{"compound": "BiSb3Te6", "system": "two-dimensional structure", "method": "HSE06", "ionisation energy [eV]": 5.13}
{"compound": "Ga2BSbAs2", "space_group": "P3m1", "system": "(11-20) facet, 3.9-Å-thick slab", "method": "PBEsol", "ionisation energy [eV]": 5.14}
{"compound": "ordered Sn0.25Ge0.75", "space_group": "Pmn21", "system": "(100) facet, H-capped slab of thickness 4.2 Å", "method": "LDA", "ionisation energy [eV]": 5.47}
{"compound": "zinc-blende CdSe", "space_group": "F-43m", "system": "(110) surface, 6.5 Å film", "method": "LDA", "ionisation energy [eV]": 5.82, "experiment": "CdSe (phase not stated): ionisation energy 6.62 eV (single crystal, (110) face, 1x1 surface)"}
{"compound": "ordered Cd0.2Zn0.8S0.2Se0.8", "space_group": "Imm2", "system": "(100) facet, 6.1-Å-thick slab", "method": "HSE06@PBE", "ionisation energy [eV]": 6.46}
{"compound": "ordered Ga0.5Al0.5As0.5Sb0.5", "space_group": "P3m1", "system": "(11-20) facet, 8.3-Å-thick slab", "method": "r2SCAN", "ionisation energy [eV]": 5.24}
{"compound": "α-GeSe", "space_group": "Pnma", "system": "two-dimensional structure, 2-layer stack", "method": "HSE06@PBE", "ionisation energy [eV]": 4.81, "experiment": "GeSe (orthorhombic layered, Pnma): ionisation energy 5.48 eV (XPS)"}
{"compound": "GeSb2STe3", "space_group": "R3m", "system": "sheet, 1 layer", "method": "vdW-DF-cx", "remark": "doubtful", "ionisation energy [eV]": 5.29}
{"compound": "ordered SnS0.5Se0.5", "space_group": "Amm2", "system": "two-dimensional structure, 3-layer stack", "method": "rev-vdW-DF2", "remark": "doubtful", "ionisation energy [eV]": 4.53}
{"compound": "orthorhombic MgGeN2", "space_group": "Pna21", "system": "(010) surface, 13.2 Å film", "method": "PBEsol", "ionisation energy [eV]": 5.54}
{"compound": "ordered In0.75Ga0.25P", "space_group": "R3m", "system": "(11-20) facet, 8.2-Å-thick slab", "method": "PBE+D3", "ionisation energy [eV]": 5.13}
{"compound": "cinnabar-type HgSe", "system": "(10-10) facet, 13.5-Å-thick slab", "method": "PBEsol", "ionisation energy [eV]": 5.63, "experiment": "HgSe (F-43m): ionisation energy 5.8 eV (photoelectric threshold)"}
{"compound": "BiSb3SeTe5", "space_group": "Cm", "system": "two-dimensional structure, 1L", "method": "LDA", "ionisation energy [eV]": 5.22}
{"compound": "ordered InP0.4As0.2Sb0.4", "space_group": "R3m", "system": "(11-20) facet, 6.5-Å-thick slab", "method": "r2SCAN", "ionisation energy [eV]": 5.11}
{"compound": "ordered Hf0.5Zr0.5O2", "space_group": "P21/c", "system": "(010) facet, 9.7-Å-thick slab", "method": "PBEsol", "ionisation energy [eV]": 7.67}
{"compound": "2H-SnS2", "system": "two-dimensional structure, 2-layer stack", "method": "PBEsol+D3(BJ)", "ionisation energy [eV]": 6.63, "experiment": "SnS2 (P-3m1): ionisation energy 6.44 eV (single crystal, 300 K, slight surface contamination, possible band bending, XPS)"}
{"compound": "Mg2SnO4", "space_group": "Pbam", "system": "(010) facet, 14.7-Å-thick slab", "method": "PBEsol", "ionisation energy [eV]": 6.73}
{"compound": "CuGaSeTe", "space_group": "Cc", "system": "(010) facet, 12.3-Å-thick slab", "method": "PBEsol", "ionisation energy [eV]": 4.94}
{"compound": "WTiO4", "space_group": "Imm2", "system": "(100) facet, 4.0-Å-thick slab", "method": "r2SCAN", "ionisation energy [eV]": 4.63}
{"compound": "CdI2-type HfSe2", "system": "two-dimensional structure, 4-layer stack", "method": "LDA", "ionisation energy [eV]": 5.63}
{"compound": "BiS2", "space_group": "C2/m", "system": "(001) facet, 13.2-Å-thick slab", "method": "PBE", "ionisation energy [eV]": 5.06}
{"compound": "ordered GaSe0.5S0.5", "system": "two-dimensional structure", "method": "HSE06+D3(BJ)", "remark": "doubtful", "ionisation energy [eV]": 6.68}
{"compound": "TaNO", "space_group": "C2/m", "system": "(100) surface, 12.4 Å film", "method": "LDA", "ionisation energy [eV]": 7.03}
{"compound": "ordered Sn0.5Ge0.5Se2", "space_group": "C2/m", "system": "two-dimensional structure, 1L", "method": "PBE+D3", "ionisation energy [eV]": 5.71}
{"compound": "Sc2GeHfO7", "space_group": "Cm", "system": "(010) facet, 8.8-Å-thick slab", "method": "PBEsol", "ionisation energy [eV]": 6.86}
{"compound": "Sb2Te3", "space_group": "R-3m", "system": "two-dimensional structure, 2-layer stack", "method": "PBEsol+D3(BJ)", "ionisation energy [eV]": 4.53}
{"compound": "ordered Ge0.5Si0.5O2", "space_group": "Cmmm", "system": "(100) facet, 12.3-Å-thick slab", "method": "rSCAN", "ionisation energy [eV]": 8.52}
{"compound": "GdInN2", "space_group": "R-3m", "system": "(11-20) facet, 3.5-Å-thick slab", "method": "PBE", "ionisation energy [eV]": 3.65}
{"compound": "ordered Hg0.25Mg0.75S0.5Te0.5", "space_group": "P3m1", "system": "(11-20) facet, 10.8-Å-thick slab", "method": "WC", "ionisation energy [eV]": 5.27}
{"compound": "Mo2S3Se", "space_group": "Cm", "system": "sheet, 1 layer", "method": "PBE", "remark": "doubtful", "ionisation energy [eV]": 5.97}
{"compound": "wurtzite MgTe", "system": "(10-10) facet, 8.0-Å-thick slab", "method": "PBE", "ionisation energy [eV]": 5.83}
{"compound": "TiS2", "space_group": "I-42d", "system": "(110) facet, 9.6-Å-thick slab", "method": "PBE", "remark": "doubtful: the cells may differ in a second way, such as a distortion that only some of them made, so their differences needn't come from the stated change", "ionisation energy [eV]": 6.57}